DFT results

PBEsol run on BrPZn2, selenium at the phosphorus position in a sheet, doped with 11.1% selenium (remark: doubtful) finished: calculated width of the largest electronic gap close to EF = 0.440 eV
HSE06@PBE run on α-Al2S3, phosphorus at the sulfur position (site 2 of 3), site fraction 1/18 finished: calculated width of the largest electronic gap close to EF = 1.699 eV, calculated E_LUMO − E_HOMO = 1.690 eV, total spin moment per cell = 1 Bohr magnetons, maximum spin magnetic moment on a single atom = 0.251 Bohr magnetons [observed: undoped Al2S3 (P61): band gap 4.1 eV]
PBEsol run on stishovite (O2Si), neutral hydrogen in an interstitial position, calculated in a cell of 24 atoms finished: calculated width of the largest electronic gap close to EF = 5.377 eV, calculated E_LUMO − E_HOMO = 0.000 eV [observed: undoped O2Si (P42/mnm): optical gap 8.75 eV (single crystal, 290 K, optical absorption threshold)]
HSE06 run on ordered MoS0.25Te1.75 [P3m1] finished: calculated width of the largest electronic gap close to EF = 0.274 eV, calculated E_LUMO − E_HOMO = 0.274 eV
LDA run on ordered ZnS0.75Se0.25 [P3m1], neutral zinc vacancy defect (site 4 of 4), calculated in a cell of 32 atoms (remark: doubtful: the moment doesn't fit the electron count, so bands are partly filled on this k-mesh) finished: calculated width of the largest electronic gap close to EF = 1.839 eV, calculated E_LUMO − E_HOMO = 0.000 eV
GFN1-xTB (tight binding) run on α-Si3N4 [P31c], O substituting for N (site 2 of 4), 1 in 16 finished: calculated width of the largest electronic gap close to EF = 4.078 eV, calculated E_LUMO − E_HOMO = 0.000 eV [observed: undoped Si3N4 (P31c): optical gap 5.6 eV (powder, diffuse reflectance edge)]
r2SCAN run on galena (PbS) [Fm-3m], As substituting for S, 1 in 16 finished: calculated width of the largest electronic gap close to EF = 0.443 eV, calculated E_LUMO − E_HOMO = 0.000 eV [observed: undoped PbS (Fm-3m): band gap 0.4 eV (bulk)]
HSE06 run on ordered AlP0.5As0.5 [P-4m2] finished: calculated width of the largest electronic gap close to EF = 1.930 eV, calculated E_LUMO − E_HOMO = 1.930 eV
TPSS run on SnSi2Ge3 [Cm], neutral Si-on-Ge antisite (next to 1 Ge, 1 Si and 2 Sn), 36-atom cell finished: calculated width of the largest electronic gap close to EF = 0.349 eV, calculated E_LUMO − E_HOMO = 0.349 eV
PBE+D3(BJ) run on ordered Ge0.5Si0.5O2 [Cmmm] finished: calculated width of the largest electronic gap close to EF = 3.127 eV, calculated E_LUMO − E_HOMO = 3.127 eV
HSE06@PBE run on Ge2HfO8Sn [Cmm2], neutral oxygen vacancy defect (site 2 of 4), calculated in a cell of 24 atoms finished: calculated width of the largest electronic gap close to EF = 2.067 eV, calculated E_LUMO − E_HOMO = 2.067 eV
PBE+D3(BJ) run on ordered KCl0.6Br0.4 [C2/m], neutral bromine vacancy defect, calculated in a cell of 30 atoms finished: calculated width of the largest electronic gap close to EF = 3.664 eV, calculated E_LUMO − E_HOMO = 0.046 eV
r2SCAN+D3(BJ) run on RbCOF3 [P21/c], K substituting for Rb, 1 in 8 finished: calculated width of the largest electronic gap close to EF = 7.279 eV, calculated E_LUMO − E_HOMO = 7.279 eV
PBEsol run on KAgO2 [Cmcm] finished: calculated width of the largest electronic gap close to EF = 1.068 eV, calculated E_LUMO − E_HOMO = 1.049 eV
PBEsol run on Ge5Si9 [R3m], phosphorus at the germanium position (site 5 of 5), site fraction 1/15 finished: calculated width of the largest electronic gap close to EF = 0.430 eV, calculated E_LUMO − E_HOMO = 0.000 eV
PBEsol run on CdZn3S4 [P3m1], Bi substituting for S (site 4 of 8), 4.17% Bi (remark: doubtful: the moment doesn't fit the electron count, so bands are partly filled on this k-mesh) finished: calculated width of the largest electronic gap close to EF = 0.473 eV, calculated E_LUMO − E_HOMO = 0.000 eV [observed: Cd0.25Zn0.75S (alloy, P63mc): band gap 3.2 eV (film, optical absorption)]
PBE+D3(BJ) run on ordered In0.5Al0.5P0.25As0.75 [R3m] finished: calculated width of the largest electronic gap close to EF = 0.923 eV, calculated E_LUMO − E_HOMO = 0.923 eV
HSE06@PBE run on TeZn [P6_222], neutral tellurium vacancy defect, calculated in a cell of 24 atoms finished: calculated width of the largest electronic gap close to EF = 1.060 eV, calculated E_LUMO − E_HOMO = 1.060 eV [observed: undoped TeZn (cubic, F-43m): band gap 2.25 eV (300 K)]
r2SCAN+D3(BJ) run on AsCa3Cl3 [Pm-3m] finished: calculated width of the largest electronic gap close to EF = 2.202 eV, calculated E_LUMO − E_HOMO = 2.202 eV
r2SCAN+D3(BJ) run on ordered WS0.5Se1.5 [P3m1], chlorine at the sulfur position, site fraction 1/4 finished: calculated width of the largest electronic gap close to EF = 0.728 eV, calculated E_LUMO − E_HOMO = 0.000 eV
r2SCAN run on ordered Mg0.5Zn0.5O [P3m1], neutral zinc vacancy defect, calculated in a cell of 36 atoms finished: calculated width of the largest electronic gap close to EF = 2.432 eV, calculated E_LUMO − E_HOMO = 0.020 eV [observed: Mg0.5Zn0.5O (alloy, P63mc): band gap 4.5 eV (film)]
r2SCAN run on Gd3LaO6 [Pm], neutral gadolinium vacancy defect (site 2 of 3), calculated in a cell of 30 atoms finished: calculated width of the largest electronic gap close to EF = 3.728 eV, calculated E_LUMO − E_HOMO = 0.000 eV
PBEsol run on body-centered tetragonal OZn, indium at the zinc position, site fraction 1/16 finished: calculated width of the largest electronic gap close to EF = 0.467 eV, calculated E_LUMO − E_HOMO = 0.000 eV [observed: OZn (phase not stated): band gap 3.4 eV (intrinsic, undoped)]
LDA run on AlGa5N6 [Cm] finished: calculated width of the largest electronic gap close to EF = 2.237 eV, calculated E_LUMO − E_HOMO = 2.237 eV